Simulation summary

## corundum-type In2O3 (space group R-3c)
PBEsol results
mean atomic volume: 12.8 A^3/atom
measured: volume = 12.61 Å³/atom (diffraction)

## Ag2SbGaSe4 (space group Fmm2)
PBEsol results
remark: doubtful: it relaxed to a cell whose proportions differ from the given one's by over 8%
mean atomic volume: 25.5 A^3/atom

## orthorhombic Ca2CuO3 (space group Immm), pressure: 5 GPa
r2SCAN results
mean atomic volume: 11.9 A^3/atom
measured: Ca2CuO3 (Immm) at ambient pressure: volume = 12.56 Å³/atom (diffraction)

## tetragonal RhNi3Al4 (space group P4/mmm)
PBEsol results
mean atomic volume: 12.1 A^3/atom

## trigonal In7GaSe4S4 (space group P3m1), pressure: 1 GPa
HSE06+D3 results
mean atomic volume: 26.8 A^3/atom

## monoclinic Cs4CdZnGe2 (space group C2/m), +3% biaxial strain parallel to (001)
PET-OMAD-S (machine-learned potential) results
mean atomic volume: 39.3 A^3/atom

## triclinic AlAu3O6 (space group P-1)
r2SCAN results
mean atomic volume: 12.2 A^3/atom

## triclinic Li7Ga (space group P-1)
PBEsol results
mean atomic volume: 17.4 A^3/atom